formula; space group; case; theory; remark; result; measured
ordered GaSe0.75S0.25; P63mc; (0001)-plane biaxial strain: -2.4%; HSE06+D3(BJ); without LO-TO splitting; highest phonon wavenumber at q = 0 (without LO–TO splitting) 360 1/cm; unstrained GaSe0.75S0.25 (alloy, P-6m2): highest zone-centre phonon 324.9 cm⁻¹ (300 K, Raman scattering)
Al2InP3; P3m1; (0001)-plane biaxial strain: +1%; GFN1-xTB (tight binding); -; atomic volume 23.4 Å³/atom; -
Zn2GaPN4; I-4; +1% biaxial strain in the (001) plane; PBEsol; -; "E(ε) − E(0) 1.610 meV per atom; mean biaxial stress (tension positive) 2.420 GPa"; -
AuCuEr2; Fm-3m; -; HSE06; -; theoretical band gap 0.00 eV; -
RuPbTeO6; P312; pressure: 5 GPa; HSE06; -; volume change -4.726 %; -
Ni2PtCo2; C2/m; -; HSE06; -; "electronic density of states near the Fermi level (within about 0.2 eV) 0.345 states/eV per atom; degree of spin polarisation around EF -38.33 %; max. atomic spin moment ms 2.324 μB"; -
Hg3Mg3Se5Te; P3m1; -; HSE06; -; theoretical band gap 0.33 eV; -
NbVAu2; P4/mmm; -; LDA; doubtful: it includes the strain energy of another functional's geometry; enthalpy of mixing ΔH_mix from the P4/mmm end members NbAu and VAu 15.52 meV per atom; -
Pt2Cu2Ti; I4/mmm; -; HSE06; -; electronic density of states near the Fermi level (within about 0.2 eV) 0.344 states/eV per atom; -
Sc7GaN8; P4/mmm; -; LDA; doubtful: it includes the strain energy of another functional's geometry; formation enthalpy -2.05 eV per atom; -
calcium metagermanate perovskite; Pnma; -; HISS; -; theoretical band gap 4.84 eV; -
ZnAg2SiSe2S2; Pc; -; PBEsol; -; "VRH shear modulus G 20.06 GPa; Young's modulus E in the Hill approximation 54.58 GPa; highest Γ-point phonon frequency of the simulation cell 489.3 1/cm; enthalpy of mixing ΔH_mix from the Pmn21 end members Ag2ZnSiS4 and Ag2ZnSiSe4 1.661 meV per atom; Poisson's ratio (Hill) 0.361; speed of sound (longitudinal, polycrystalline) 4.260 km s⁻¹"; -
SrBaH3Br; C2/m; -; GW (G0W0@r²SCAN); -; theoretical band gap 3.96 eV; -
AlMn3Cr2; P4/mmm; (001)-plane biaxial strain: +3%; HSEsol; -; atomic volume 11.3 Å³/atom; -
ZnNiV2Ti2; I-4m2; -; r²SCAN+rVV10; -; atomic volume 13.9 Å³/atom; -
Zn2Cd2SeTe3; Amm2; -; r²SCAN+SOC; -; formation enthalpy -0.59 eV per atom; -
CdCu2SiSeTe3; Cm; -3% axial strain in the [100] direction; PET-MAD-S 1.6 (machine-learned potential); -; atomic volume 26.3 Å³/atom; -
GaNbTiC; P-3m1; -; optB88-vdW; -; formation enthalpy -0.71 eV per atom; -
gallium arsenide; P42/mnm; -; r²SCANh; -; theoretical band gap 1.47 eV; GaAs (zincblende, F-43m): band gap 1.42 eV (300 K, spectroscopic ellipsometry)
Sn4Cu2Bi; R-3m; -; PBEsol; -; lowest zone-centre optic mode frequency (negative when imaginary) 46.29 1/cm; -
SnNiPtLa; R3m; -; HSE06; -; "electronic density of states near the Fermi level (within about 0.2 eV) 0.497 states/eV per atom; average Fermi velocity 5.617 10⁵ m/s"; -
Zr2SSeTe2; P3m1; -; rVV10; -; formation enthalpy -1.16 eV per atom; -
SiGe; P3m1; at 3 GPa; Tersoff (force field); -; atomic volume 20.6 Å³/atom; -
GaAlBaSe4; Ama2; -3% axial strain in the [001] direction; GLLB-SC; -; theoretical direct band gap 4.204 eV; -
Hg3SSe2; P3m1; -1.6% axial strain in the [11-20] direction; r²SCAN; -; atomic volume 28.3 Å³/atom; -
MgGaZnTa; I-4m2; -; HSE06; -; formation enthalpy 0.15 eV per atom; -
AgPt6Mg; Fm-3m; -; SG4; -; "VRH shear modulus G 77.79 GPa; Young's modulus E in the Hill approximation 209.7 GPa; stiffness matrix element C11 297.0 GPa; stiffness matrix element C12 196.7 GPa; stiffness matrix element C44 104.4 GPa; Poisson's ratio (Hill) 0.348"; -
MgAgAl4; C2/m; -; r²SCAN; -; electronic density of states near the Fermi level (within about 0.2 eV) 0.347 states/eV per atom; -
AlNiRuTi; F-43m; -; SCAN; -; theoretical band gap 0.00 eV; -
NiCoLaP2; I-4m2; (001)-plane biaxial strain: +1%; PET-OMat-S (machine-learned potential); without LO-TO splitting; highest phonon wavenumber at q = 0 (without LO–TO splitting) 327 1/cm; -
CuSrP; P63/mmc; -; HSE06; -; lowest zone-centre optic mode frequency (negative when imaginary) 97.70 1/cm; -
NiHf6Ge2; P-62m; -; PBEsol; -; atomic volume 18.5 Å³/atom; -